{"compound": "LiAgSO₄", "space_group": "#82", "method": "MACE-MPA-0 (machine-learned potential)", "average volume per atom [Å³/atom]": 14.8}
{"compound": "YScIn2N4", "space_group": "P4mm", "system": "+2% biaxial strain in the (001) plane", "method": "PBEsol", "average volume per atom [Å³/atom]": 13.0}
{"compound": "PtNi2Co3", "space_group": "P4/mmm", "method": "r2SCAN", "average volume per atom [Å³/atom]": 11.7}
{"compound": "holmium cobalt boride (HoCo₃B₂)", "space_group": "#191", "system": "uniaxial [112̄0] strain of +3%", "method": "PBEsol", "average volume per atom [Å³/atom]": 10.6, "experiment": "unstrained HoCo3B2 (P6/mmm): volume 10.99 Å³/atom (diffraction)"}
{"compound": "rock salt RbH", "method": "r2SCAN", "average volume per atom [Å³/atom]": 27.0, "experiment": "volume 27.35 Å³/atom (298 K, diffraction)"}
{"compound": "ordered In₀.₅Ga₀.₂₅Al₀.₂₅As", "space_group": "#6", "method": "AM05", "average volume per atom [Å³/atom]": 25.6}
{"compound": "Nb-Mo compound Nb₃Mo₅", "space_group": "#229", "method": "PBEsol", "average volume per atom [Å³/atom]": 16.0}
{"compound": "Al2AsP", "space_group": "C222", "method": "revTPSS", "average volume per atom [Å³/atom]": 21.7}
{"compound": "Ta-V-Cu-Zn compound TaVCu₆Zn₄", "space_group": "#139", "method": "PET-OMAD-S (machine-learned potential)", "average volume per atom [Å³/atom]": 12.6}
{"compound": "SnPt2Se6", "space_group": "P-3m1", "system": "+0.5% biaxial strain in the (0001) plane", "method": "HSE06+D3(BJ)", "average volume per atom [Å³/atom]": 21.1}
{"compound": "TeSe₃O₈", "space_group": "#40", "system": "uniaxial [010] strain of -2%", "method": "HSE06+D3(BJ)", "average volume per atom [Å³/atom]": 14.5}
{"compound": "Mg-Zr-Ir-In compound MgZrIrIn", "space_group": "#216", "system": "uniaxial [110] strain of +1.5%", "method": "PBEsol", "average volume per atom [Å³/atom]": 17.7}
{"compound": "ordered Cd₀.₅Zn₀.₅Se₀.₅Te₀.₅", "space_group": "#160", "method": "LDA", "average volume per atom [Å³/atom]": 26.8}
{"compound": "titanium tantalum silicide (TiTaSi₂)", "space_group": "#26", "method": "r2SCAN", "average volume per atom [Å³/atom]": 14.9}
{"compound": "sodium tin zirconium telluride (Na₂SnZrTe₄)", "space_group": "#10", "method": "OFR2", "average volume per atom [Å³/atom]": 29.6}
{"compound": "Al3P2As", "space_group": "I-4m2", "system": "at 2 GPa", "method": "GFN1-xTB (tight binding)", "average volume per atom [Å³/atom]": 20.9}